DFT results

BaAl₂Se₂Te₂ in Cccm, ε_[100] = -2%, uniaxial; r²SCAN; length of lattice vector a 6.389 Å; b-axis lattice constant 11.99 Å; c 11.97 Å; ρ_calc 4.380 g/cm³; mean nearest-neighbour distance 2.619 Å; minimum first-shell coordination distance d_min of Ba 3.528 Å
NaMg₂AlS₄ in I4̄2m; r²SCAN; length of lattice vector a 5.980 Å; c 10.15 Å; ρ_calc 2.076 g/cm³; mean nearest-neighbour distance 2.364 Å; minimum first-shell coordination distance d_min of Mg 2.467 Å; distance from Mg to its farthest first-shell neighbor 2.467 Å
HfSSe in P3m1, at 6 GPa; r²SCAN+D3(BJ); length of lattice vector a 3.604 Å; c 22.49 Å; ρ_calc 7.602 g/cm³; mean nearest-neighbour distance 2.559 Å; minimum first-shell coordination distance d_min of S 2.507 Å; distance from S to its farthest first-shell neighbor 2.520 Å
CaMg₂Al₂N₄ in Cm; r²SCAN; length of lattice vector a 11.29 Å; b-axis lattice constant 3.264 Å; c 8.027 Å; ρ_calc 3.067 g/cm³; mean nearest-neighbour distance 1.994 Å; ∠(a, c) of the conventional cell 133.3 degrees
K₂CdSnS₄ in I4̄2m, +1% isotropic strain within the (110) plane; r²SCAN; length of lattice vector a 7.816 Å; c 6.830 Å; ρ_calc 3.483 g/cm³; mean nearest-neighbour distance 2.664 Å; minimum first-shell coordination distance d_min of Cd 2.604 Å; distance from Cd to its farthest first-shell neighbor 2.607 Å; vs measured: unstrained K2CdSnS4 (monoclinic): density 3.209 g/cm³ (calculated from lattice parameters, X-ray)
chalcopyrite MgSiP2 in I-42d, -2.25% uniaxial strain along [001]; r²SCAN; length of lattice vector a 5.760 Å; c 9.955 Å; ρ_calc 2.299 g/cm³; mean nearest-neighbour distance 2.320 Å; minimum first-shell coordination distance d_min of P 2.245 Å; distance from P to its farthest first-shell neighbor 2.245 Å; vs measured: unstrained MgSiP2 (I-42d): a = 5.72, c = 10.11 Å; unstrained MgSiP2 (chalcopyrite, I-42d): density 2.29 g/cm³ (from lattice constants)
Au5Ag in P2/m; r²SCAN; length of lattice vector a 4.142 Å; b-axis lattice constant 4.145 Å; c 6.442 Å; ρ_calc 17.29 g/cm³; mean nearest-neighbour distance 2.892 Å; mean Ag–neighbor distance (12 nearest neighbors) 2.910 Å
Y₄AsP₂Se in P2/m, -1.5% isotropic strain within the (001) plane; r²SCAN; length of lattice vector a 6.908 Å; b-axis lattice constant 3.988 Å; c 7.095 Å; ρ_calc 5.131 g/cm³; mean nearest-neighbour distance 2.816 Å; minimum first-shell coordination distance d_min of Se 2.907 Å